{"compound": "C14H8N2Se3", "space_group": "#29", "method": "PET-OMat-S+D3(BJ) (machine-learned potential)", "atomic volume [Å³/atom]": 12.3, "observed": "volume 12.67 Å³/atom (296 K, diffraction)"}
{"compound": "Rb2MgZnF6", "space_group": "Fm-3m", "method": "r2SCAN", "calculated VBM–CBM gap [eV]": 6.55}
{"compound": "2H delafossite silver aluminium oxide", "system": "+2.4% (11-20) biaxial strain", "method": "MS0", "atomic volume [Å³/atom]": 11.4, "observed": "unstrained AgAlO2 (P63/mmc): volume 11.09 Å³/atom (diffraction)"}
{"compound": "C8H10FNO", "space_group": "#2", "method": "rVV10", "remark": "without LO-TO splitting", "highest-frequency Γ mode without LO–TO splitting [1/cm]": 3201}
{"compound": "B2 lanthanum monoarsenide", "method": "r2SCAN+rVV10", "DOS near E_F (about ±0.2 eV) [states/eV per atom]": 0.300, "Fermi-surface average of v_F [10⁵ m/s]": 4.107}
{"compound": "BaAgPb6", "space_group": "P4/mmm", "method": "PET-MAD-S 1.6 (machine-learned potential)", "G_Hill [GPa]": 4.05, "E_Hill [GPa]": 11.73, "second-order elastic constant C11 [GPa]": 44.79, "second-order elastic constant C12 [GPa]": 38.68, "second-order elastic constant C13 [GPa]": 31.49, "second-order elastic constant C33 [GPa]": 56.46}
{"compound": "La12Zn3Al", "space_group": "#123", "method": "SG4", "DOS near E_F (about ±0.4 eV) [states/eV per atom]": 1.293}
{"compound": "β-InSe", "space_group": "P63/mmc", "system": "+2% uniaxial strain along [0001], other dimensions held", "method": "PET-MAD-S 1.6+D3(BJ) (machine-learned potential)", "remark": "without LO-TO splitting", "highest-frequency Γ mode without LO–TO splitting [1/cm]": 232, "observed": "unstrained InSe (P63/mmc): highest zone-centre phonon 227 cm⁻¹ (micro-Raman at room temperature)"}
{"compound": "Pb4SnS2Se3", "space_group": "#166", "method": "PET-OMat-S (machine-learned potential)", "G_Hill [GPa]": 23.89, "E_Hill [GPa]": 61.43, "second-order elastic constant C11 [GPa]": 78.08, "second-order elastic constant C12 [GPa]": 26.43, "second-order elastic constant C13 [GPa]": 38.65, "second-order elastic constant C33 [GPa]": 66.11}
{"compound": "Al2Si2O7", "space_group": "#227", "method": "rigid-ion Morse (force field)", "min. optical phonon freq. at Γ (imag. as negative) [1/cm]": -164.5}
{"compound": "Sc3Zn2Si4", "space_group": "#12", "method": "SevenNet-l3i5 (machine-learned potential)", "atomic volume [Å³/atom]": 17.0}
{"compound": "Fe2RuNi2Cu", "space_group": "#5", "system": "↑↑↓ spin order", "method": "PBEsol", "magnetization M [μ_B/atom]": 0.26}